DFT results

We ran r²SCAN+U on orthorhombic KNa2FeO3 (Pnma, orthorhombic) and found that its V/N is 14.7 A^3/atom. In experiments on it, the volume is 14.69 Å³/atom (diffraction).
When hexagonal Sc2NbAlB8 (P6/mmm, hexagonal) is calculated with r2SCAN, the formation enthalpy is -0.72 eV per atom.
When NbSi7O16 (P1) is calculated with r2SCAN (remark: the magnetic order is undecided), the largest atom-resolved magnetic moment is 0.39 μB, the magnetic polarization J is 0.03 T and the energy of the lowest non-ferromagnetic order relative to the ferromagnetic state is 0.0 meV per magnetic atom.
When CaPtAl3 (I4mm) is calculated with r2SCAN, the formation enthalpy is -0.75 eV per atom.
We ran r²SCAN+rVV10 on monoclinic FeRh2Se4 (C2/m, monoclinic) and found that its formation enthalpy is -0.44 eV per atom.
When the (0001) surface of Y4InN3 (P63/mmc) is calculated with r2SCAN, the surface energy per unit area is 1.53 J m-2.
We ran r2SCAN on interstitial Na (Na_i) in GaN and found that its Na–host binding energy for a single guest atom is -4.76 eV, its voltage for inserting one sodium atom is -4.76 V, its excess volume of the cell with one added Na atom over the pristine cell is 16.1 Å3 and its change in total magnetic moment of the cell on adding one Na atom is 0.00 μB.
We ran r2SCAN on monoclinic MgB12C2 (Pm, monoclinic) and found that its incompressibility is 205 GPa.
We ran r2SCAN on Ta7V6 (R-3m) and found that its calculated electronic band gap is 0.00 eV.
When ZrNiAl (P-62m) is calculated with r2SCAN, the V/N is 15.8 A^3/atom.
When Zn2FeV3O11 (P-1) is calculated with HSE06, the calculated electronic band gap is 3.66 eV.
We ran r2SCAN on tetragonal Nb4NiGa(100) (P4/mcc, tetragonal) (non-spin-polarized) and found that its surface energy per unit area is 2.58 J m-2.